Computed values

Within PBE, In₃V₃N₈ in P6̄, #174 is found to have a calculated minimum direct band gap of 0.837 eV.
Within rSCAN, ordered Si₀.₅Ge₂.₅N₄ in Pm, #6 ((001) biaxial strain, ε = +0.8%) is found to have a calculated minimum direct band gap of 3.003 eV.
LiSbS₂ in R3̄m, #166 (using the LiSbSe₂ cell parameters) was studied in HSE06@PBE, where its calculated minimum direct band gap equals 1.644 eV.
Experimentally, Ga0.25Al0.75N (alloy, wurtzite, P63mc) has a band gap of 5.25 eV (film, 300 K, deep-UV photoluminescence). ordered Ga₀.₂₅Al₀.₇₅N in P3m1, #156 (-1.5% biaxial strain parallel to (0001), zero out-of-plane strain) was studied in GW (G₀W₀@PBEsol), where its calculated minimum direct band gap equals 5.012 eV.
Within HSE06, ordered CdS₀.₅Te₀.₅ in Cm, #8 ((010) biaxial strain, ε = +3%) is found to have a calculated minimum direct band gap of 0.692 eV.
Within GLLB-SC, InGa2P3 in I-4m2 is found to have a calculated minimum direct band gap of 2.183 eV.
Within PBEsol+D3, K₄AgAuSbAs in Cm, #8 (+1.5% biaxial strain parallel to (001), zero out-of-plane strain) is found to have a calculated minimum direct band gap of 1.170 eV.
GaAl₆P₇ in R3m, #160 was studied in PBEsol, where its calculated minimum direct band gap equals 2.121 eV.
Measurements on unstrained BaSe (NaCl structure, Fm-3m) find a smallest direct gap of 3.66 eV (2 K, at X). Within rev-vdW-DF2, B1 barium monoselenide (+2.4% biaxial strain parallel to (001), zero out-of-plane strain) is found to have a calculated minimum direct band gap of 2.118 eV.
CdZn4S3Se2 in R3m was studied in PBEsol, where its calculated minimum direct band gap equals 1.258 eV.
Within PBE0@PBE, InHgAsS₃ in Cc, #9 (using the AgHgAsS₃ cell parameters) (remark: doubtful: the step to a band edge, which was taken from another method's bands, may not hold here) is found to have a calculated minimum direct band gap of 1.130 eV.
K₂NaCl₃ in P3̄m1, #164 was studied in GW (G₀W₀@PBE), where its calculated minimum direct band gap equals 7.858 eV.
A nanosheet of aluminum trichloride (strained +1% along both in-plane axes) was studied in HSE06@PBE, where its calculated minimum direct band gap equals 7.113 eV.
Experimentally, WSSe (alloy, P63/mmc) has an optical gap of 1.77 eV (1 layer, micro-photoluminescence peak). 2H-WSSe in P6₃mc, #186 was studied in optB88-vdW, where its calculated minimum direct band gap equals 1.603 eV.
In₃Ga₂AlP₆ in P3m1, #156 was studied in HSE06, where its calculated minimum direct band gap equals 1.575 eV.
Within LDA, a nanosheet of ordered Ge₂PBr₀.₅Cl₀.₅ (in-plane uniaxial ε = +3%, ⊥ shortest lattice translation) is found to have a calculated minimum direct band gap of 1.355 eV.